Computed values

[DFT (r2SCAN)] Cl4 Cs1 In2 Tl1 (space group P2/m): mean distance from the Cl site to its 6 nearest neighbours = 3.281 Å
[DFT (r2SCAN)] Ca1 Pt2 Zn3 (space group P6/mmm): calculated band gap = 0.00 eV
[DFT (r2SCAN)] TiCoSi (space group P4/nmm), at 10 GPa (remark: without LO-TO splitting): highest zone-center phonon = 463 cm⁻¹
[DFT (PBEsol)] Ga2SbSe4 (space group I4/m) (remark: without LO-TO splitting): highest zone-center phonon = 274 cm⁻¹
[DFT (PBEsol)] C2 Ga1 Ta2 Zr1 (space group P63mc): bulk modulus = 205 GPa
[r²SCAN+SOC] C1 Ta2 Zr1 (space group Cmmm): volume = 16.3 Å³ per atom
[hybrid DFT (HSE06)] Pb1 S1 Se1 Sn1 (space group R3m), at 1 GPa (remark: doubtful: the cell may not be fully relaxed): calculated smallest direct gap = 0.177 eV
[PET-OMat-S (machine-learned potential)] Sc2Zn2Sn (space group Cmmm): lowest optical phonon at the zone centre (negative if imaginary) = 60.38 cm⁻¹
[hybrid DFT (HSE06)] Ga1 Pd1 (space group Pnma): density of states within about 0.2 eV of the Fermi level = 0.265 states/eV per atom
[SevenNet-l3i5 (machine-learned potential)] Lu2S (space group P63mc): elastic constant C44 = 40.38 GPa, Poisson's ratio (Hill average) = 0.290, longitudinal speed of sound in a polycrystal = 3.545 km/s, transverse speed of sound in a polycrystal = 1.927 km/s, elastic Debye temperature = 223.0 K
[vdW-DF2] La1 Mg1 Pt2 Zn2 (space group P-3m1): density of states within about 0.2 eV of the Fermi level = 0.421 states/eV per atom, shear modulus (Hill average) = 21.35 GPa, Young's modulus (Hill average) = 58.66 GPa, elastic constant C11 = 120.3 GPa, elastic constant C12 = 90.11 GPa, elastic constant C13 = 46.94 GPa
[rSCAN] Sr2Ca (space group I4/mmm): formation energy = 0.01 eV per atom
[MACE-MPA-0+D3(BJ) (machine-learned potential)] O1 S1 Se2 Si2 (space group C2): volume = 21.8 Å³ per atom
[optB88-vdW] Nb1 Sn2 Te2 (space group I4/mmm): formation energy = 0.12 eV per atom
[r²SCAN+D3(BJ)-ATM] Fr1 Ga1 O2 (space group I-42d): static dielectric constant = 12.6
[DFT (PBEsol)] rhombohedral double perovskite Ba2BiTaO6, at 20 GPa: calculated smallest direct gap = 2.047 eV; vs measured: Ba2BiTaO6 (R-3): band gap 3.2 eV (film, 40 nm, optical absorption)